Calculated properties

Q: What does r2SCAN+rVV10 give for MnAlSi (space group I4mm)?
A: The V/N is 12 Å3/atom.

Q: What does r2SCAN+rVV10 give for K8Sr4Hg4BiSb3As4 (space group Pm)?
A: The V/N is 31 Å3/atom.

Task: estimate the r2SCAN+U result for BaFe2O4 (space group Cmc21).
Answer: V/N 16 Å3/atom
When it is measured, the volume is 15.47 Å³/atom (diffraction).

Q: What does r2SCAN give for Sc2SbTe (space group R-3m)?
A: The V/N is 26 Å3/atom.

Task: estimate the PBEsol result for LiTlS (space group P4/nmm).
Answer: V/N 21 Å3/atom

Q: What does r2SCAN give for Ba2CaFeMo2O9 (space group Pc)?
A: The V/N is 13 Å3/atom.

Q: What does r2SCAN give for Y3InBi4 (space group Pm-3m)?
A: The V/N is 32 Å3/atom.

Q: What does r2SCAN+rVV10 give for SrBeSi (space group P6_3/mmc)?
A: The V/N is 21 Å3/atom.